crystal; symmetry; case; method; remark; result; observed
ZnSn2O3; -; sheet; DFT (PBE); -; electron affinity 2.89 eV; -
dzharkenite (iron diselenide); -; -; DFT-LDA; doubtful; density of states within about 0.4 eV of the Fermi energy 0.190 states/eV per atom; -
cubic Al12MnDy4; Im-3m; -; DFT (PBE); -; V/N 18.9 A^3/atom; -
rock-salt RbBr; Fm-3m; -; GLLB-SC; -; electron effective mass m* 0.43 m_0; -
monoclinic AlTaO4 (aluminum orthotantalate); C2/m; -; LAK; -; calculated lowest direct bandgap 5.160 eV; -
Ta3VSe8; -; sheet; r2SCAN meta-GGA; doubtful; total magnetic moment per atom 0.08 Bohr magnetons per atom; -
rhombohedral Sn2LiAs2; R-3m; -; DFT (PBEsol); -; formation enthalpy -0.26 eV/atom; -
tetragonal NiFeMn; I4mm; +2.25% strain applied along the [001] axis; DFT (PBEsol); not the ground state; total magnetic moment per atom 1.26 Bohr magnetons per atom; -
monoclinic Sn3GeO8; C2/m; -1.5% equibiaxial strain in (001); rigid-ion Morse (force field); -; "strain energy 5.902 meV per atom; average in-plane stress (tensile positive) -5.642 GPa"; -
cubic GaInNb6; Pm-3; -; MACE-MPA-0 (machine-learned potential); without LO-TO splitting; highest-frequency Γ mode without LO–TO splitting 121 cm^-1; -
NbSSe; -; isolated sheet; r2SCAN meta-GGA; -; density of states within about 0.2 eV of the Fermi energy 0.921 states/eV per atom; -
monoclinic LiNiO2 (lithium nickel dioxide); C2/m; -; DFT (PBEsol); -; "average Fermi velocity 1.421 10⁵ m/s; max. atomic spin moment ms 0.729 μ_B"; -
hexagonal Na2S (disodium sulfide); P63/mmc; -; SevenNet-l3i5 (machine-learned potential); -; V/N 20.8 A^3/atom; Na2S (Fm-3m): volume = 23.39 Å³/atom (diffraction)
orthorhombic Ti2CaSrO6; Cmcm; biaxially strained by +2% in the (001) plane, cell otherwise fixed; DFT (PBEsol); doubtful; harmonic average of the effective mass of holes over crystal directions 1.677 m_0; -
hexagonal Pt2SSe; P-6m2; -; DFT (PBEsol); -; min. optical phonon freq. at Γ (imag. as negative) 39.53 cm^-1; -
Ta2Mo2Se7Te; P3m1; -; PBE+D3(BJ); -; "density 8.100 g/cc; average nearest-neighbor distance 2.577 Å; cell parameter a 3.379 Å; c-axis lattice parameter 25.59 Å; ⟨dNN⟩ (Ta site, 6-fold coordination) 2.585 Å"; -
Na2ZrWCl6; P-3m1; -; optB88-vdW; -; V/N 23.7 A^3/atom; -
byströmite (magnesium antimonate); -; -; DFT (PBE); -; V/N 12.2 A^3/atom; volume = 10.97 Å³/atom (diffraction)
trigonal GeSSe; P3m1; under uniaxial strain of +1% in the [1-100] direction, other dimensions fixed; PBE+D3(BJ); without LO-TO splitting; highest-frequency Γ mode without LO–TO splitting 347 cm^-1; -
Li6ZnO4; P42/nmc; +0.5% biaxial strain in the (001) plane; PET-OMAD-S (machine-learned potential); -; "strain energy 0.278 meV per atom; average in-plane stress (tensile positive) 1.002 GPa"; -
tetragonal SnPbSrBaO6; I-4; -; DFT (PBE); -; min. optical phonon freq. at Γ (imag. as negative) -90.88 cm^-1; -
cubic CdMg2; Fm-3m; -; DFT (PBEsol); without LO-TO splitting; highest-frequency Γ mode without LO–TO splitting 197 cm^-1; -
tetragonal MoReO6; P4/mmm; -; PET-OMat-S (machine-learned potential); without LO-TO splitting; highest-frequency Γ mode without LO–TO splitting 728 cm^-1; -
SiO2; P1; -1.2% biaxial strain in the (001) plane; DFT (PBEsol); -; calculated band gap Eg 5.76 eV; unstrained SiO2 (phase not stated): band gap = 9.0 eV (300 K)